DFT results

PET-MAD-S 1.6+D3(BJ) (machine-learned potential) run on tetragonal SrHfO3, -2.4% biaxial strain in (001), no Poisson relaxation finished: energy relative to the unstrained cell = 18.66 meV/atom, mean in-plane stress, positive in tension = -9.705 GPa
SevenNet-l3i5 (machine-learned potential) run on hcp Au (space group P63/mmc), +1% biaxial strain in the (11-20) plane, other dimensions held finished: lowest optical phonon at the zone centre (negative if imaginary) = 24.68 cm⁻¹
DFT-PBE run on cubic ReO3 finished: Poisson's ratio (Hill average) = 0.276, longitudinal speed of sound in a polycrystal = 7.561 km/s, transverse speed of sound in a polycrystal = 4.204 km/s, elastic Debye temperature = 586.1 K [experimental value: Poisson's ratio = 0.212 (cubic, 300 K, Hill average from single-crystal elastic constants, ultrasonic pulse), Debye temperature = 460 K (ReO3 type, calorimetric, from low-temperature specific heat)]
DFT-PBE run on tetragonal ordered GeS0.5Se0.5 (space group P4/mmm) finished: volume = 21.5 Å³ per atom
DFT-PBEsol run on hexagonal AgSn3 (space group P-6m2) finished: density of states within about 0.2 eV of the Fermi level = 0.469 states/eV per atom, mean Fermi velocity = 9.535 10⁵ m/s
PET-OMat-S (machine-learned potential) run on orthorhombic W2RhCo5 (space group Amm2), biaxially strained by +1% in the (100) plane finished: volume = 12.2 Å³ per atom
DFT-r2SCAN run on monoclinic Tl2V4O9 (space group C2/m) finished: largest spin moment on one atom = 1.130 μB
DFT-PBEsol run on hexagonal Fe2Pb (space group P63/mmc), same cell size and shape as Fe2Ge finished: mean distance to the nearest neighbour = 2.379 Å, mean distance from the Pb site to its 11 nearest neighbours = 2.526 Å
revPBE run on trigonal Cd2Zn2S3Se (space group P3m1), same cell size and shape as Mg2Zn2S3Se finished: mean electron effective mass = 0.15 electron masses
SevenNet-0 (machine-learned potential) run on TaWCN (space group R3m) finished: volume = 11.0 Å³ per atom
DFT-PBEsol run on trigonal InGaAlAs3 (space group P3m1) finished: lowest optical phonon at the zone centre (negative if imaginary) = 42.86 cm⁻¹
DFT-PBE run on Co4HfZrSi4 (space group C2/m), -1% biaxial strain in the (100) plane finished: longest distance from Si to its first shell of neighbours = 2.346 Å, strain normal to the (100) plane = 0.762 %
DFT-PBE run on Be4Se3S (space group P-43m), -3% biaxial strain in the (111) plane, other dimensions held finished: mean distance to the nearest neighbour = 2.131 Å, shortest distance from S to its first shell of neighbours = 2.095 Å, longest distance from S to its first shell of neighbours = 2.126 Å
PET-OMAD-S (machine-learned potential) run on rock-salt GaAs finished: volume = 18.7 Å³ per atom [experimental value: GaAs (F-43m): volume = 22.59 Å³/atom (diffraction)]
LDA (VWN) run on orthorhombic HfSc (space group Cmmm) finished: density of states within about 0.2 eV of the Fermi level = 2.032 states/eV per atom
DFT (LDA) run on 2H-YCuO2 (space group P63/mmc), at 9 GPa (remark: doubtful) finished: hole mass (harmonic mean over directions) = 1.696 m_e
DFT-PBE run on HfO2 (space group Pca21) finished: hole mass (harmonic mean over directions) = 1.892 m_e
DFT-PBEsol run on trigonal ordered Hg0.5Zn0.5O (space group P3m1) finished: density = 8.732 g/cm³, mean distance to the nearest neighbour = 2.007 Å, lattice constant a = 3.324 Å, lattice constant c = 5.921 Å, mean distance from the Hg site to its 4 nearest neighbours = 2.243 Å
optB88-vdW run on defect chalcopyrite ZnGa2Se4, strained +1.5% in shear between [110] and [001] finished: mean electron effective mass = 0.12 electron masses
SCAN run on NbWO4 (space group P-3m1) (remark: doubtful: it includes the strain energy of another functional's geometry) finished: formation energy = -2.13 eV per atom
DFT-PBE run on PdRuOs4 (space group Cmme), on the lattice of PdRuFe4 finished: mean distance to the nearest neighbour = 2.526 Å, mean distance from the Os site to its 14 nearest neighbours = 2.734 Å
PBE+D3(BJ) run on ZrTiSe4 (space group P-3m1) finished: volume = 22.4 Å³ per atom [experimental value: ZrTiSe4 (P2/m): volume = 23.13 Å³/atom (diffraction)]
PET-OMat-S (machine-learned potential) run on tetragonal PbSiS4 (space group I-4) (remark: doubtful: it relaxed to a cell whose proportions differ from the given one's by over 8%) finished: lowest optical phonon at the zone centre (negative if imaginary) = 71.78 cm⁻¹
DFT-PBE run on orthorhombic SrCuO2 (space group Cmcm) finished: volume = 14.7 Å³ per atom